Calculated properties

With rev-vdW-DF2, we obtain for PtHf₃S₆Se₂ (C2/m) a hole mass (harmonic mean over directions) of 0.295 m_e.
Calculations on C₈H₄N₂ (P2₁/c) (at a pressure of 0.5 GPa) with DD-RSH-CAM yield a computed band gap of 5.77 eV.
With PET-MAD-S 1.6+D3(BJ) (machine-learned potential), we obtain for C13H10N4O5 (C2) (-3% biaxial strain in the (010) plane) a volume of 9.3 Å³ per atom. Experimentally, unstrained C13H10N4O5 (C2) has a volume of 9.89 Å³/atom (120 K, diffraction).
With r2SCAN meta-GGA, we obtain for Nb₄PbSrO₁₂ (P2/m) a computed smallest direct gap of 3.430 eV.
With r2SCAN meta-GGA, we obtain for C6H12N3OP (R3m) a computed smallest direct gap of 4.590 eV.
With r2SCAN meta-GGA, we obtain for In₃AuCa (I4mm) a density of states within about 0.2 eV of the Fermi level of 0.312 states/eV per atom.
Calculations on NiAl₃ (nickel trialuminide) (Pmmm) ((010) in-plane biaxial strain of -2.4%) with HSE06 hybrid DFT yield a density of states within about 0.2 eV of the Fermi level of 0.301 states/eV per atom and a mean Fermi velocity of 9.626 10⁵ m/s.
With MACE-MPA-0 (machine-learned potential), we obtain for NiRh₅Fe₂ (I4/mmm) a shear modulus (Hill average) of 115.5 GPa, a Young's modulus (Hill average) of 295.0 GPa, a Poisson's ratio (Hill average) of 0.277, a longitudinal speed of sound in a polycrystal of 5.981 km/s, a transverse speed of sound in a polycrystal of 3.320 km/s and an elastic Debye temperature of 461.5 K.
With rev-vdW-DF2, we obtain for CdTe (cadmium telluride) (P-3m1) a mean electron mass of 0.12 electron masses. Experimentally, CdTe (F-43m) has an electron mass of 0.11 m_e (density-of-states).
Calculations on IrW₄Ti₅ (P4/mmm) with HSE06 hybrid DFT yield a lowest optical phonon at the zone centre (negative if imaginary) of 42.66 cm⁻¹.
With DFT (PBEsol), we obtain for tetragonal CsAuBr3 perovskite (I4/mmm) a hole mass (harmonic mean over directions) of 0.128 m_e.
With DFT (PBEsol), we obtain for SiO₂ (silica) (P1) (uniaxial strain ε = -1% along [100]) (remark: doubtful: it relaxed to a cell whose proportions differ from the given one's by over 8%) a mean electron mass of 0.59 electron masses. Experimentally, SiO2 (amorphous) has an electron mass of 0.5 m_e (film, tunnelling effective mass, thermally grown thin oxide, Fowler-Nordheim tunnelling).